Rh2CoSn (space group I4/mmm) by r²SCAN -> magnetic moment 0.69 μB per atom; vs experiment: saturation moment per atom = 0.61 μB
Ca3TlN (space group Pm-3m) by GGA-PBE -> magnetic moment 0.00 μB per atom
Ba2OsH6 (space group Fm-3m) by r²SCAN+rVV10 -> magnetic moment 0.00 μB per atom
Co1 Cr1 F4 Li6 O4 (space group P2/m) by r²SCAN+U -> magnetic moment 0.00 μB per atom
schiavinatoite (NbBO$_{4}$) by r²SCAN+D4 -> magnetic moment 0.00 μB per atom
KZr3C2O2 (space group R-3m) by r²SCAN -> magnetic moment 0.00 μB per atom
Ni1 Pt1 S2 (space group Pmmm) by r²SCAN -> magnetic moment 0.00 μB per atom
Er5 Ga3 (space group P6$_{3}$/mcm) by r²SCAN (remark: 4f moments left out) -> magnetic moment 0.10 μB per atom
ordered Rb$_{0.5}$Na$_{0.5}$ZnBi (space group P$\bar{3}$m1) by r²SCAN -> magnetic moment 0.00 μB per atom
TiSi3Se4S4 (space group P-4) by vdW-DF-cx -> magnetic moment 0.00 μB per atom
As1 N2 Rb1 (space group I$\bar{4}$2d) by r²SCAN -> magnetic moment 0.00 μB per atom
CsLiRe2O8 (space group P-3m1) by r²SCAN -> magnetic moment 0.00 μB per atom
Li2 Ni1 Si1 (space group P6$_{3}$/mmc) by GGA-PBEsol -> magnetic moment 0.00 μB per atom
orthorhombic lanthanum yttrium oxide by r²SCAN -> magnetic moment 0.00 μB per atom
Lu2(BO3)F3 (space group R32) by HSE -> magnetic moment 0.00 μB per atom
B1 Ir1 Sr2 (space group Cmce) by r²SCAN -> magnetic moment 0.00 μB per atom
BaAlPbH (space group P3m1) by r²SCAN+rVV10 -> magnetic moment 0.00 μB per atom
Ni3 Sb4 Zr3 (space group I$\bar{4}$3d) by r²SCAN -> magnetic moment 0.00 μB per atom
Al3 C3 Sc1 (space group R3m) by r²SCAN+rVV10 -> magnetic moment 0.00 μB per atom
H2 Hg1 Pb1 Yb3 (space group I4mm) by r²SCAN -> magnetic moment 0.00 μB per atom
Ba1 Mo3 Se3 (space group P6$_{3}$/m) by r²SCAN+rVV10 -> magnetic moment 0.00 μB per atom
Pb$_{2}$SiO$_{4}$ (lead orthosilicate) (space group Imm2) by r²SCAN -> magnetic moment 0.00 μB per atom
Ba1 Ge1 Ni2 (space group Cmcm) by r²SCAN -> magnetic moment 0.00 μB per atom
Be1 P1 Rb1 (space group P6$_{3}$/mmc) by r²SCAN+rVV10 -> magnetic moment 0.00 μB per atom